{"compound": "Zr2Ta5", "space_group": "#139", "method": "MACE-MPA-0 (machine-learned potential)", "lowest optical phonon at the zone centre (negative if imaginary) [cm⁻¹]": 45.59}
{"compound": "ScRhSnAl4", "space_group": "P4/mmm", "system": "+1% biaxial strain in the (100) plane", "method": "SOGGA", "theoretical band gap [eV]": 0.00}
{"compound": "Cu3AsSe4", "space_group": "#215", "system": "-2% uniaxial strain parallel to [001]", "method": "vdW-DF-C09", "density of states within about 0.2 eV of the Fermi level [states/eV per atom]": 0.490, "energy relative to the unstrained cell [meV/atom]": 0.762, "uniaxial stress, positive in tension [GPa]": -0.550}
{"compound": "Pb3CdS4", "space_group": "#123", "method": "DFT (LDA)", "formation energy [eV/atom]": -0.66}
{"compound": "Pb3SrTa2Se9", "space_group": "#164", "method": "GW (G0W0@r²SCAN)", "theoretical band gap [eV]": 0.73}
{"compound": "orthorhombic beryllium silicon nitride", "space_group": "#33", "system": "+0.75% equibiaxial strain in (001)", "method": "DFT-HSE06", "lattice constant a [Å]": 4.999, "lattice constant b [Å]": 5.771, "lattice constant c [Å]": 4.649, "density [g/cm³]": 3.225, "mean distance to the nearest neighbour [Å]": 1.746, "shortest distance from Si to its first shell of neighbours [Å]": 1.738, "measured": "BeSiN2 (Pna21): a = 4.977, b = 5.747, c = 4.674 Å (diffraction, on the paper's own axes); unstrained BeSiN2 (Pna21): density = 3.24 g/cm³ (298 K, X-ray)"}
{"compound": "TiPd2", "space_group": "I4/mmm", "method": "DFT-PBEsol", "volume [Å³/atom]": 14.9}
{"compound": "C8H6CrO4", "space_group": "#2", "method": "evGW0@r²SCAN", "theoretical smallest direct gap [eV]": 5.021}
{"compound": "Ni5Co2SiGe3", "space_group": "#156", "method": "DFT-r2SCAN", "density of states within about 0.4 eV of the Fermi level [states/eV per atom]": 0.625}
{"compound": "Ba3Ta2CrO9", "space_group": "#164", "method": "PBEsol+SOC", "net magnetic moment [μB/atom]": 0.13}
{"compound": "discandium carbide (Sc2C)", "space_group": "#164", "system": "-1.5% equibiaxial strain in (0001)", "method": "DFT-PBEsol", "density of states within about 0.2 eV of the Fermi level [states/eV per atom]": 0.852, "mean Fermi velocity [10⁵ m/s]": 2.176, "energy relative to the unstrained cell [meV/atom]": 6.764, "mean in-plane stress, positive in tension [GPa]": -3.943}
{"compound": "La2CuP2O", "space_group": "#12", "system": "-0.5% equibiaxial strain in (001)", "method": "DFT-r2SCAN", "lattice constant a [Å]": 15.03, "lattice constant b [Å]": 4.131, "lattice constant c [Å]": 10.03, "density [g/cm³]": 5.804, "mean distance to the nearest neighbour [Å]": 2.330, "shortest distance from P to its first shell of neighbours [Å]": 2.216}
{"compound": "Cs2InCl5", "space_group": "P4/mmm", "method": "DFT-PBEsol", "elastic constant C33 [GPa]": 48.28, "elastic constant C44 [GPa]": 4.82, "Poisson's ratio (Hill average)": 0.274, "longitudinal speed of sound in a polycrystal [km/s]": 2.470, "transverse speed of sound in a polycrystal [km/s]": 1.377, "elastic Debye temperature [K]": 139.9}
{"compound": "TaNbMo2", "space_group": "Pmmm", "system": "-1% biaxial strain in the (010) plane", "method": "DFT-r2SCAN", "theoretical band gap [eV]": 0.00}
{"compound": "NbCo5", "space_group": "#65", "system": "nonmagnetic calculation", "method": "PBEsol+SOC", "theoretical band gap [eV]": 0.00}
{"compound": "Sn2SeSO10", "space_group": "#5", "system": "at 1.5 GPa", "method": "SCAN", "theoretical smallest direct gap [eV]": 3.026}
{"compound": "Sr5BiPO2", "space_group": "#8", "system": "lattice parameters set to Ba5BiPO2 values", "method": "DFT-PBEsol", "median energy of the optical transitions [eV]": 2.809}
{"compound": "Ga3Al2P4Sb", "space_group": "#44", "method": "DFT-HSE06", "formation energy [eV/atom]": -0.48}
{"compound": "Co3NiAl6", "space_group": "Amm2", "method": "DFT-r2SCAN", "density of states within about 0.2 eV of the Fermi level [states/eV per atom]": 0.211, "spin polarisation near the Fermi level [%]": 5.48, "largest spin moment on one atom [μB]": 1.071}
{"compound": "Cd2Zn2SSe3", "space_group": "#156", "method": "DFT-PBEsol", "bulk modulus [GPa]": 60}
{"compound": "Hf2NbAl", "space_group": "#63", "method": "TASK", "density of states within about 0.2 eV of the Fermi level [states/eV per atom]": 0.670}
{"compound": "Ga2Al2BAs5", "space_group": "#8", "system": "ordering with Cm symmetry, 53% of pairs unlike", "method": "DFT-PBEsol", "remark": "doubtful: it relaxed to a cell whose proportions differ from the given one's by over 8%", "volume [Å³/atom]": 20.9}
{"compound": "CsRbLi4As2", "space_group": "#25", "method": "MACE-MPA-0 (machine-learned potential)", "volume [Å³/atom]": 27.2}
{"compound": "HfCSi2O8", "space_group": "P3", "method": "DFT-PBEsol", "hole mass (harmonic mean over directions) [m_e]": 2.531}
{"compound": "FeRh4ZnIn2", "space_group": "#123", "method": "PBEsol+DMFT", "largest lasting moment of a d shell in the paramagnet [μB]": 3.026, "largest instantaneous moment of a d shell [μB]": 3.142}
{"compound": "CdGeTeO6", "space_group": "#162", "system": "-1% equibiaxial strain in (0001)", "method": "HSE06+D3(BJ)", "theoretical band gap [eV]": 0.00}
{"compound": "vanadium disulfide (VS2)", "space_group": "#205", "system": "↑↑↓↓ spin order", "method": "LDA+U", "largest spin moment on one atom [μB]": 2.185, "energy relative to the parallel start [meV per V atom]": 101.0}
{"compound": "ordered Mg0.8Hg0.2Se", "space_group": "#166", "system": "lattice parameters set to Mg4HgS5 values", "method": "DFT-PBEsol", "theoretical band gap [eV]": 0.25}
{"compound": "KTlMnSnI6", "space_group": "#146", "method": "DFT (LDA)", "net magnetic moment [μB/atom]": 0.50}
{"compound": "Ru2As3Bi", "space_group": "#6", "method": "vdW-DF3-opt2", "remark": "doubtful: the gap is so narrow that the bands may be crossed or inverted", "theoretical smallest direct gap [eV]": 0.454}
{"compound": "PbCd3S3Se", "space_group": "#160", "method": "N12", "formation energy [eV/atom]": -0.46}
{"compound": "Ga2Al5P4Bi3", "space_group": "#160", "method": "optPBE-vdW", "density of states within about 0.4 eV of the Fermi level [states/eV per atom]": 0.118}